[SevenNet-l3i5 (machine-learned potential)] fcc wolfram: atomic volume = 16.6 Å^3/atom; vs experimental value: W (Im-3m): volume = 15.85 Å³/atom (diffraction)
[WC] TiZrSr₂O₆ (I4/m, #87), +1.8% shear deformation between [100] and [001]: calculated minimum vertical band gap = 2.674 eV
[PBE+D3(BJ)] Cd₂AsCl, 2D sheet (remark: doubtful): E_vac − E_F = 4.52 eV
[MACE-MPA-0 (machine-learned potential)] CrNbN2 (P-6m2): lowest zone-center optical phonon frequency (negative if imaginary) = 162.3 cm^-1
[DFT-PBE] Sc2Ni2Sn (P4/mbm), -1.5% uniaxial strain along [001]: mean transverse strain ε_trans = 0.533 %
[PET-MAD-S 1.6 (machine-learned potential)] MoO3 (Pna21), +0.75% shear strain between [001] and [010]: strain energy = 0.141 meV atom⁻¹, shear stress τ = 0.421 GPa
[BLYP] CuBa₂HgO₄ (P4/mmm, #123), biaxially strained by +3% in the (001) plane: atomic volume = 20.5 Å^3/atom
[HSEsol] ZrSnS4, sheet: calculated energy band gap = 1.03 eV